{"formula": "brownmillerite-type AlMnSr2O5", "case": "share: 20", "xc": "HSE06 with 20% exact exchange", "band gap by HSE06 with 20% exact exchange [eV]": 2.41}
{"formula": "TiPbSr2O6", "sg": "P21/c", "xc": "r2SCAN, harmonic", "lowest optical phonon at Γ (negative if imaginary) by r2SCAN [cm⁻¹]": 85, "highest phonon at Γ without the LO shift by r2SCAN [cm⁻¹]": 728, "lowest phonon among the waves that double the cell (negative if imaginary) by r2SCAN [cm⁻¹]": 62, "most imaginary phonon (negative, or 0 if there is none) by r2SCAN [cm⁻¹]": 0, "top of the phonon spectrum by r2SCAN [cm⁻¹]": 731, "mean phonon frequency by r2SCAN [cm⁻¹]": 289}
{"formula": "AuCu3-type Ga3Sc", "xc": "DFT (PBEsol)", "density [g/cm³]": 6.37, "states at Fermi level [per eV per atom]": 0.45}
{"formula": "WIBr2", "sg": "Cc", "xc": "r2SCAN+U", "largest altermagnetic splitting [eV]": 0.16, "mean altermagnetic splitting [eV]": 0.030, "lead of the best altermagnetic order over the best other [meV per magnetic atom]": 8.0}
{"formula": "BeLiB3N4", "sg": "C2", "xc": "r2SCANh", "computed band gap [eV]": 4.60}
{"formula": "SnCl2", "sg": "R-3", "xc": "r2SCAN+rVV10", "density [g/cm³]": 3.35, "energy above competing phases [meV/atom]": 67, "cohesive energy [eV/atom]": 3.18, "lab value": "SnCl2 (Pnma): cohesive energy = 217 kcal/mol (298 K); SnCl2 (phase not stated): density = 3.95 g/cm³ (orthorhombic)"}
{"formula": "Pt3AgO6", "sg": "Cmmm", "xc": "r2SCAN meta-GGA", "volume [Å³ per atom]": 11.7}
{"formula": "GdAu", "sg": "Pm-3m", "xc": "DFT (PBE)", "bulk modulus [GPa]": 78}
{"formula": "GaNaO2", "sg": "I-42d", "xc": "r2SCAN+rVV10", "bulk modulus [GPa]": 75}
{"formula": "alpha-NaSbS2", "xc": "HSE06 hybrid DFT", "computed band gap [eV]": 1.40, "lab value": "band gap = 1.73 eV (monoclinic, powder, 300 K, UV-Vis diffuse reflectance)"}
{"formula": "NbCrCa2O6", "sg": "P21/c", "xc": "HSE06 hybrid DFT", "band gap by HSE06 [eV]": 3.68}
{"formula": "CoZn3O4", "sg": "Pmn21", "xc": "r2SCAN meta-GGA", "formation energy [eV per atom]": -1.50}
{"formula": "M'-YTaO4", "sg": "P2/c", "xc": "HSE06 hybrid DFT", "formation energy [eV per atom]": -3.40, "lab value": "formation enthalpy = -2067 kJ/mol (M' monoclinic, powder, 298 K, oxide melt solution calorimetry with literature oxide enthalpies)"}
{"formula": "LiHoF4", "sg": "Cmmm", "xc": "r2SCAN+rVV10", "remark": "4f moments left out", "magnetic moment [μB per atom]": 0.00, "lab value": "LiHoF4 (scheelite, I41/a): saturation moment per atom = 1.16 μB (4.2 K)"}
{"formula": "CoNaAsO4", "sg": "P21", "xc": "DFT (PBE)", "largest atomic moment [μB]": 2.32, "magnetisation [T]": 0.00, "lead of parallel spins over the best other order [meV per magnetic atom]": -8}
{"formula": "VRuAs", "sg": "P4/nmm", "xc": "r2SCAN meta-GGA", "density [g/cm³]": 8.43, "cohesive energy [eV/atom]": 4.97, "states at Fermi level [per eV per atom]": 0.428}